r2SCAN predicts that ScRh4In3 (space group #47) has an E_form of -0.71 eV atom⁻¹.
rVV10 gives CS2 (space group P42/mnm) a theoretical E_gap of 2.59 eV.
SevenNet-0 (machine-learned potential) predicts that TiFe2Ge (space group #225) (with the lattice vectors of HfFe2Ge) has a bulk modulus K of 93 GPa.
SevenNet-l3i5 (machine-learned potential) gives PbSn4Se5 (space group #12) a Hill-averaged shear modulus G_H of 21.17 GPa, a Hill-averaged Young's modulus of 55.10 GPa, a Poisson's ratio from the Hill-averaged bulk and shear moduli of 0.301, an aggregate compressional wave velocity V_P of 3.431 km s⁻¹, a transverse sound velocity v_t of the polycrystalline aggregate of 1.829 km s⁻¹ and an elastic Debye temperature θ_D of 199.7 K.
HSE06 gives Ta2O5 (space group #51) a theoretical E_gap of 3.42 eV. Experimentally, Ta2O5 (Amm2) has a band gap of 4.0 eV (powder, diffuse reflectance).
mBJ predicts that Zn5In2S8 (space group #119) (+1.6% [110] uniaxial strain) has a theoretical direct gap E_g,dir of 2.717 eV. When unstrained Zn5In2S8 (P3m1) is measured, the band gap is 2.88 eV (powder, diffuse reflectance).
PBEsol predicts that CaTiF5 (space group #71) (remark: not the ground state; doubtful: it relaxed to a cell whose proportions differ from the given one's by over 8%) has a magnetization M of 0.00 μB per atom.
r2SCAN predicts that Sb2SSe2 (space group #9) (remark: doubtful: it relaxed to a cell whose proportions differ from the given one's by over 8%) has a Hill-averaged shear modulus G_H of 5.82 GPa, a Hill-averaged Young's modulus of 14.59 GPa, a Poisson's ratio from the Hill-averaged bulk and shear moduli of 0.255, an aggregate compressional wave velocity V_P of 2.046 km s⁻¹ and a transverse sound velocity v_t of the polycrystalline aggregate of 1.174 km s⁻¹.
r2SCAN gives Zr3Ti3C2N4 (space group #25) (+1.2% [010] uniaxial strain) a mean atomic volume of 11.2 A^3/atom.
SCAN gives TiMoN2 (space group #164) a mean density of states in a window of roughly ±0.2 eV centred on E_F of 0.323 states/eV per atom.
r2SCAN predicts that RbSbV2O6 (space group #121) has a density ρ of 5.902 g/cm3, a mean NN distance of 2.058 Å, a length of lattice vector a of 5.421 Å, a lattice parameter c of 7.756 Å and a mean bond length between the Sb site and its 12 nearest neighbours of 2.723 Å.
MACE-MPA-0 (machine-learned potential) predicts that PtSn (space group #221) has a ΔE relative to P63/mmc of 360.1 meV/atom.
HSE06 gives CdScPS (space group #160) a theoretical E_gap of 2.83 eV.
M08-SO predicts that C8H4N2S2 (space group #14) has a theoretical direct gap E_g,dir of 6.331 eV.
rMS-RPBEl gives MgBeZn2Se4 (space group I-42m) an E_form of -0.81 eV atom⁻¹.
HSE06 gives Au2GaSn2 (space group #36) (+1.2% [010] uniaxial strain) a mean atomic volume of 24.3 A^3/atom.